Simulation summary

| compound | symmetry | system | method | remark | result | experiment |
|---|---|---|---|---|---|---|
| ordered NiGe0.5Si0.5 | No. 4 | (100)-oriented surface, film thickness 18.2 Å | MACE-MPA-0 (machine-learned potential) | - | specific surface energy 0.72 J m-2 | - |
| MgTiO3 | C2/m | - | GGA-PBEsol | - | theoretical largest gap near EF 2.777 eV; theoretical HOMO-LUMO gap 2.777 eV | MgTiO3 (R-3): band gap = 3.7 eV (298 K) |
| epsilon-MoO3 | - | N on the O site (2-fold site), with 16.7% nitrogen | rev-vdW-DF2 | - | net spin magnetization integrated over the cell 0.999 Bohr magnetons; largest local spin magnetic moment μ_spin 0.543 Bohr magnetons | - |
| In2Ga2AlP5 | Cm | - | GGA-PBEsol | - | compression modulus 77 GPa | - |
| KHgSb | No. 194 | (11-20)-oriented surface, film thickness 4.8 Å | GGA-PBE | - | specific surface energy 0.28 J m-2 | - |
| Zr2NbMoN4 | No. 25 | - | GGA-PBEsol | - | DOS near EF (about ±0.4 eV) 0.382 states/eV per atom | - |
| InSe | R3m | sheet, 2 layers | PBEsol+D3 | - | CBM depth below vacuum 4.63 eV | InSe (layered, R3m): electron affinity = 4.45 eV (few layers) |
| Ta2ZrN3 | No. 189 | (10-10)-oriented surface, film thickness 9.2 Å | r²SCAN | - | specific surface energy 3.02 J m-2 | - |
| Hg2ZnTe3 | Imm2 | (010) surface, 20.6 Å film | PBE+D3 | - | specific surface energy 0.26 J m-2 | - |
| CrMnTe2 | No. 164 | (10-10)-oriented surface, film thickness 14.2 Å | GGA-PBEsol | - | specific surface energy 0.61 J m-2 | - |
| Ti3Se4 | P63/m | Te substituting for Se (4-fold site), 1 in 16 | PET-OMat-S (machine-learned potential) | - | ΔE_sub 0.81 eV | - |
| ordered TaAs0.5P0.5 | No. 44 | (010)-oriented surface, film thickness 8.5 Å | GGA-PBEsol | doubtful: it includes the strain energy of another functional's geometry | specific surface energy 2.87 J m-2 | - |
| ordered W0.5Mo0.5Si2 | No. 12 | (110)-oriented surface, film thickness 8.9 Å | GGA-PBEsol | - | vacuum work function 5.05 eV | - |
| B1 MgO | - | - | rigid-ion Morse (force field) | - | maximum phonon frequency at Γ (simulation cell) 648.6 cm^-1 | - |
| In2Al5AsSbP5 | No. 8 | - | LDA | - | CBM effective mass 0.34 m0 | - |
| ordered In2.5Ga0.5N2As | No. 157 | Se on the As site, 1 of 6 replaced | rSCAN | doubtful: it includes the strain energy of another functional's geometry | ΔE_sub -0.69 eV | - |
| W2Se3Te | P3m1 | neutral Se vacancy (site 2 of 3), 24-atom cell | rev-vdW-DF2 | - | mean radial displacement of the defect's first coordination shell (positive outward) -0.118 Å; maximum host-atom displacement 0.147 Å | - |
| wurtzite AlAs | P63mc | Sn substituting for Al, 1 in 24 | GGA-PBE | doubtful: it includes the strain energy of another functional's geometry | ΔE_sub 1.79 eV | - |
| ordered Ga0.6Al0.4Sb | No. 160 | (11-20)-oriented surface, film thickness 4.4 Å | PET-OMat-S (machine-learned potential) | - | specific surface energy 0.41 J m-2 | - |
| ThPd | No. 62 | (001)-oriented surface, film thickness 11.6 Å | GGA-PBEsol | - | DOS near EF (about ±0.2 eV) 1.080 states/eV per atom | - |
| Li4MnVCo2P4 | No. 121 | - | SevenNet-l3i5 (machine-learned potential) | - | E_form -0.67 eV atom⁻¹ | - |
| ordered WGe0.5Si1.5 | No. 38 | (010)-oriented surface, film thickness 4.6 Å | GGA-PBEsol | - | nearest-neighbor distance averaged over all atoms 2.553 Å; film thickness t from the outermost nuclear positions 3.087 Å; minimum interatomic distance 2.527 Å | - |
| WMoS4 | Pmma | - | PBE+D3(BJ) | - | volume per atom 17.3 Å³/atom | - |
| ordered Hf0.5Ti0.5Si | No. 26 | (010)-oriented surface, film thickness 15.4 Å | GGA-PBE | - | specific surface energy 2.36 J m-2 | - |
| Ga2InAsSb2 | No. 119 | (100)-oriented surface, film thickness 11.0 Å | GGA-PBEsol | - | specific surface energy 0.29 J m-2 | - |
| Sr2MgB2O6 | No. 12 | (100)-oriented surface, film thickness 8.0 Å | HSE06@PBE | - | theoretical lowest direct band-gap energy E_dir 4.771 eV | bulk Sr2MgB2O6 (C2/m): optical gap = 7.21 eV (single crystal, UV cut-off edge in transmission) |
| ordered BiSbS0.5Te2.5 | No. 1 | - | LDA | - | a-axis lattice constant 4.213 Å; b-axis lattice constant 7.313 Å; unit-cell parameter c 10.14 Å; ρ_calc 7.286 g/cm^3; nearest-neighbor distance averaged over all atoms 2.913 Å; avg. distance from S to its 3 NNs 2.711 Å | - |
| Ge2SiN4 | No. 122 | neutral vacant N site, calculated in a cell of 28 atoms | LAK | - | net spin magnetization integrated over the cell 1 Bohr magnetons; largest local spin magnetic moment μ_spin 0.239 Bohr magnetons | - |
| Zn5S2Te3 | R3m | (11-20) surface, 8.2 Å film | GGA-PBEsol | - | IP 5.43 eV | - |
| HfZrSe3Te | P21/m | - | PBE+D3(BJ) | - | volume per atom 25.5 Å³/atom | - |
| Sn3S2Se4 | No. 8 | two-dimensional structure, 2 monolayers | optB88-vdW | doubtful | CBM depth below vacuum 5.36 eV | - |
| ScGe2SbSe5 | No. 156 | two-dimensional structure, 1 layer thick | optB88-vdW | doubtful | IP 6.39 eV | - |